Computed values

orthorhombic Al₇Cu [Fmmm, #69], lattice parameters set to AgAl₇ values by GGA-PBEsol -> density of states within about 0.2 eV of the Fermi level 0.363 states/eV per atom
Nb5VCN5 [P3m1] by r²SCAN -> energy of formation -1.13 eV/atom
cubic BiIn₄N₃ [P4̄3m, #215] by GGA-PBEsol -> longitudinal speed of sound in a polycrystal 3.834 km/s, transverse speed of sound in a polycrystal 1.424 km/s, elastic Debye temperature 177.8 K
tetragonal Mn₂V [I4/mmm, #139] by HSE06 -> lowest optical phonon at the zone centre (negative if imaginary) 167.6 cm⁻¹
cubic RhMgKH₆ [F4̄3m, #216] by WC -> theoretical smallest direct gap 3.110 eV
orthorhombic Al₆NbTi [Cmmm, #65] by PBEsol+DMFT -> largest lasting moment of a d shell in the paramagnet 0.162 μB, largest instantaneous moment of a d shell 1.728 μB, mass enhancement of the quasiparticles 1.128
tetragonal Zn₄O₃S [I4̄2m, #121], at 12 GPa by r²SCAN -> volume 12.4 Å³/atom
CdBe7S5Se3 [P3m1] by GLLB-SC -> theoretical smallest direct gap 3.328 eV
orthorhombic Mo₂TaN [Cmmm, #65] by AM05 -> volume 13.5 Å³/atom
orthorhombic Al₂In₂NP₃ [Pmm2, #25], uniaxial [010] strain of +3% by PET-OMAD-S (machine-learned potential) (remark: without LO-TO splitting) -> top optical phonon 612 cm-1
La4Ru4Si3Ge [I4mm] by PBEsol+DMFT -> largest lasting moment of a d shell in the paramagnet 0.044 μB, largest instantaneous moment of a d shell 1.454 μB, mass enhancement of the quasiparticles 1.043
trigonal TiZrHfTe₆ [P3m1, #156] by LDA (VWN) -> density of states within about 0.2 eV of the Fermi level 0.418 states/eV per atom
cubic PtRu₃ [Pm3̄m, #221] by r²SCAN -> volume 14.0 Å³/atom
trigonal ZnCdMgO₃ [P3̄m1, #164] by r²SCAN (remark: without LO-TO splitting) -> top optical phonon 614 cm-1
Ti2GaN [R-3m] by GGA-PBEsol -> energy of formation -1.30 eV/atom
graphite (carbon) [P6₃/mmc, #194], shear strain of +1.2% between the [112̄0] and [0001] directions by GFN1-xTB (tight binding) -> lowest optical phonon at the zone centre (negative if imaginary) 22.04 cm⁻¹
rhombohedral In₂Y₂S [R3̄m, #166], +2% (0001) biaxial strain by GGA-PBEsol -> volume 26.2 Å³/atom
orthorhombic Co₂Sc₃Hf [Fmm2, #42] by GGA-PBEsol -> volume 17.7 Å³/atom
CsK3H4 [I4/mmm] by r²SCAN -> lattice constant a 5.916 Å, lattice constant c 11.66 Å, density 2.068 g/cm³, mean distance to the nearest neighbour 2.847 Å, shortest distance from Cs to its first shell of neighbours 2.958 Å, longest distance from Cs to its first shell of neighbours 3.113 Å
LuInV2O8 [I-4m2] by r²SCAN -> density 5.760 g/cm³, mean distance to the nearest neighbour 1.789 Å, lattice constant a 6.925 Å, lattice constant c 6.248 Å, mean distance from Lu to its 8 nearest neighbours 2.313 Å, mean distance from In to its 8 nearest neighbours 2.312 Å
tetragonal Mo₅Ta₂Nb [I4/mmm, #139] by PET-OMAD-S (machine-learned potential) -> lowest optical phonon at the zone centre (negative if imaginary) 140.0 cm⁻¹
rhombohedral Be₃ZnMg₂As₃H₃ [R3, #146] by PET-OMat-S (machine-learned potential) -> energy of formation -0.10 eV/atom
rhombohedral cesium hexafluorobromate [R3̄m, #166] by HSE06 -> theoretical band gap 5.28 eV
hexagonal LiO [P63/mmc], -0.8% biaxial strain in the (10-10) plane by DD-PBE0 -> theoretical smallest direct gap 5.884 eV; vs measured: unstrained LiO (P63/mmc): optical gap = 3.0 eV (powder, 295 K, UV/Vis diffuse reflectance)
tetragonal PdPtFeTa [I4̄m2, #119] by PET-OMat-S (machine-learned potential) -> shear modulus (Hill average) 82.10 GPa, Young's modulus (Hill average) 206.0 GPa, elastic constant C11 222.1 GPa, elastic constant C12 142.8 GPa, elastic constant C13 96.52 GPa, elastic constant C33 172.2 GPa
GaSbSSe3 [P1] by HSE06 -> volume 30.2 Å³/atom
Ga3AlPN3 [Pm], +1.6% uniaxial strain along [100] by SevenNet-0 (machine-learned potential) -> volume 13.6 Å³/atom
tetragonal HfBa₂S₂Te₂ [I4/mmm, #139] by PET-OMat-S (machine-learned potential) (remark: without LO-TO splitting) -> top optical phonon 291 cm-1
tetragonal NiPdCaP₂ [I4̄m2, #119] by GGA-PBEsol -> lowest optical phonon at the zone centre (negative if imaginary) 113.3 cm⁻¹, resistivity from phonons at 300 K (in the basal plane) 23.95 μΩ cm, resistivity from phonons at 300 K (along c) 10.36 μΩ cm, electron-phonon coupling constant λ 0.349, electrons' mean free path at 300 K 8.241 nm
Zr4SnGe [Imma] by LDA (remark: doubtful: it includes the strain energy of another functional's geometry) -> energy of formation -0.60 eV/atom
monoclinic FeRe₂MnB₄ [Pm, #6] by r²SCAN -> energy of formation -0.28 eV/atom
monoclinic CoYK₂O₄ [Pm, #6] by HSE06 -> net moment 0.00 μB/atom